We ran PBEsol on Y₅Ge₃ (P6₃/mcm) and found that its average volume per atom is 24.3 A^3/atom.
We ran PBEsol on Ba2PtNiSb2 (P-6m2) and found that its net spin moment is 0.04 μB/atom.
We ran r2SCAN+rVV10 on SnS₂O₈ (C2/m) (under 2 GPa) and found that its lattice parameter along the a axis is 9.476 angstrom, its b is 5.947 angstrom, its cell length c is 4.723 angstrom, its ρ is 3.963 g cm⁻³, its mean nearest-neighbor separation is 1.525 angstrom and its shortest O–X distance (X in the first shell) is 1.415 angstrom.
Experiment gives MnPd (P4/mmm) at ambient pressure a = 2.877, c = 3.585 Å (diffraction). We ran PBEsol on MnPd (P4/mmm) (at 6 GPa) (remark: not the ground state) and found that its lattice parameter along the a axis is 2.861 angstrom, its ρ is 9.624 g cm⁻³, its mean nearest-neighbor separation is 2.643 angstrom, its shortest Mn–X distance (X in the first shell) is 2.643 angstrom and its change in cell volume is -3.448 %.
When Ag2CuSn (P3m1) is calculated with PBEsol, the average volume per atom is 17.5 A^3/atom.
When alpha-carbon monoxide (under 1 GPa) is calculated with DD-RSH-CAM, the computed Eg^dir is 12.16 eV.
We ran r2SCAN on BaCuSO (Pmmm) (-1.5% [001] uniaxial strain) and found that its lattice parameter along the a axis is 4.182 angstrom, its b is 4.385 angstrom, its cell length c is 4.385 angstrom, its ρ is 5.140 g cm⁻³, its mean nearest-neighbor separation is 2.402 angstrom and its shortest S–X distance (X in the first shell) is 2.193 angstrom.
When ordered Ba₀.₂₅Sr₀.₅Ca₀.₂₅Te (P2/m) is calculated with r2SCAN (remark: without LO-TO splitting), the highest phonon wavenumber at q = 0 (without LO–TO splitting) is 166 cm⁻¹.
We ran r2SCANh on C₆H₁₀N₂O₄ (Ibam) and found that its computed Eg^dir is 2.342 eV.
When Ti₃SnO₈ (P2) (+1.5% [100] uniaxial strain) is calculated with r2SCAN, the lattice parameter along the a axis is 4.673 angstrom, the b is 5.559 angstrom, the cell length c is 4.960 angstrom, the ρ is 5.030 g cm⁻³, the mean nearest-neighbor separation is 1.908 angstrom and the shortest Ti–X distance (X in the first shell) is 1.864 angstrom.
We ran HSE06 on Cu2InSn (Pmmn) (started as P21/m) (remark: doubtful: it includes the strain energy of another functional's geometry) and found that its ΔEf is -0.01 eV per atom.
We ran rev-vdW-DF2 on ReMo2Se4Te2 (P3m1) and found that its ΔEf is -0.31 eV per atom.